Calculations on the (110) surface of TaIrGe in F-43m (12.6 Å film) with HSE yield a calculated band gap of 0.23 eV. When bulk TaIrGe (cubic half-Heusler (LiAlSi-type), F-43m) is measured, the band gap is 1.64 eV (ceramic, 300 K, UV-vis diffuse reflectance). Calculations on KLiPdCl6 in P312 with GGA-PBEsol (remark: doubtful) yield a mean electron effective mass of 5.97 electron masses. With GGA-PBEsol, we obtain for Ni6TiSi4 in P-6m2 a formation energy of -0.67 eV per atom. With HSE, we obtain for Mo4V5 (110) in I4/mmm, #139 (19.3 Å slab) a density of states within about 0.2 eV of the Fermi level of 0.759 states/eV per atom. Calculations on a neutral Ta-on-Si antisite defect (TaSi) in WTaSi in Pnma, #62 (24 atoms per supercell) with r²SCAN yield a density of states within about 0.4 eV of the Fermi level of 0.521 states/eV per atom. Calculations on substitutional Ni on the Ga site (NiGa) in Al3Ga2InP6 in P-4m2, #115 (1 out of 4) with HSE yield a calculated widest gap near the Fermi level of 0.794 eV and a calculated gap between filled and empty levels of 0.000 eV. Calculations on substitutional As on the Mn site (AsMn) in manganese mononitride in I4/mmm, #139 (1 out of 16) with GGA-PBEsol yield a density of states within about 0.4 eV of the Fermi level of 0.546 states/eV per atom, a spin polarisation near the Fermi level of -2.01 %, a net spin moment of the cell of 3.084 μB and a largest spin moment on one atom of 2.810 μB. Calculations on Sr2P2O7 in C2/m with HSE12s (remark: doubtful) yield a hole mass (harmonic mean over directions) of 2.738 m_e. With HISS, we obtain for the (001) surface of MgTi4O8 in F-43m (4.2 Å film) (remark: doubtful) a calculated band gap of 0.35 eV. With GGA-PBEsol, we obtain for P substituting for Se in chalcopyrite AgGaSe2 in I-42d (1 in 16) a net spin moment of the cell of 0.911 μB and a largest spin moment on one atom of 0.164 μB. Calculations on substitutional As on the Se site (AsSe) (site 2 of 2) in In2ZnS2Se2 in P1, #1 (1 out of 10) with GGA-PBEsol yield a net spin moment of the cell of 1 μB and a largest spin moment on one atom of 0.341 μB. With r²SCAN, we obtain for substitutional Pd on the Pt site (PdPt) in Pt2YGe in P6_3/mmc, #194 (1 out of 16) a density of states within about 0.4 eV of the Fermi level of 0.369 states/eV per atom.